Within DFT (r2SCAN), trigonal TiVCSi in P$\bar{3}$m1, #164 (under uniaxial strain of -2.4% in the [0001] direction, other dimensions fixed) is found to have a density of states within about 0.2 eV of the Fermi level of 0.424 states/eV per atom, an energy relative to the unstrained cell of 8.118 meV/atom and a uniaxial stress, positive in tension of -9.456 GPa.
rhombohedral Co$_4$Ga$_3$Al in R$\bar{3}$m, #166 was studied in hybrid DFT (HSE06), where its density of states within about 0.2 eV of the Fermi level equals 0.252 states/eV per atom.
hexagonal SrAg$_4$Zn in P$\bar{6}$m2, #187 was studied in DFT-LDA (remark: doubtful), where its density of states within about 0.2 eV of the Fermi level equals 0.455 states/eV per atom.
Fe2SiGe in P21 was studied in AM05, where its density of states within about 0.2 eV of the Fermi level equals 0.931 states/eV per atom, its spin polarisation near the Fermi level equals -40.18 % and its largest spin moment on one atom equals 1.005 μB.
Within DFT (r2SCAN), tetragonal PtNi$_2$Si in I$\bar{4}$m2, #119 is found to have a density of states within about 0.2 eV of the Fermi level of 0.623 states/eV per atom and a mean Fermi velocity of 3.878 10⁵ m/s.
Within SOGGA, rhombohedral Mn$_6$Si$_3$Ge in R3m, #160 (12 GPa) is found to have a density of states within about 0.2 eV of the Fermi level of 0.929 states/eV per atom, a spin polarisation near the Fermi level of 58.50 % and a largest spin moment on one atom of 0.978 μB.
Within DFT (PBEsol), orthorhombic Ti$_2$CuAl in Pmmm, #47 ((001) in-plane biaxial strain of +3%) is found to have a density of states within about 0.2 eV of the Fermi level of 0.836 states/eV per atom, an energy relative to the unstrained cell of 18.08 meV/atom and a mean in-plane stress, positive in tension of 6.530 GPa.
Pb2MoO4 in I4/mmm was studied in DFT (r2SCAN), where its density of states within about 0.2 eV of the Fermi level equals 0.352 states/eV per atom.
monoclinic NiIrGe$_2$ in P2$_1$/m, #11 was studied in DFT (PBEsol), where its density of states within about 0.2 eV of the Fermi level equals 0.353 states/eV per atom.
When CoPd (phase not stated) at ambient pressure is measured, the ordered moment is 1.97 μB (for Co, neutron diffraction). Within LAK, rhombohedral CoPd in R$\bar{3}$m, #166 (10 GPa) is found to have a density of states within about 0.2 eV of the Fermi level of 0.949 states/eV per atom, a mean Fermi velocity of 4.035 10⁵ m/s, a spin polarisation near the Fermi level of -76.56 % and a largest spin moment on one atom of 2.120 μB.
In the lab, unstrained Fe3Ga (Fm-3m) shows an ordered moment of 2.5 μB (for Fe). Within DFT-LDA, D019 Fe3Ga in P63/mmc (+2% uniaxial strain along [0001]) is found to have a density of states within about 0.2 eV of the Fermi level of 0.882 states/eV per atom, a spin polarisation near the Fermi level of 19.65 %, a largest spin moment on one atom of 2.015 μB, an energy relative to the unstrained cell of 4.156 meV/atom and a uniaxial stress, positive in tension of 5.960 GPa.
Within hybrid DFT (HSE06), cubic YAgCuZn in F$\bar{4}$3m, #216 is found to have a density of states within about 0.2 eV of the Fermi level of 0.557 states/eV per atom and a mean Fermi velocity of 6.406 10⁵ m/s.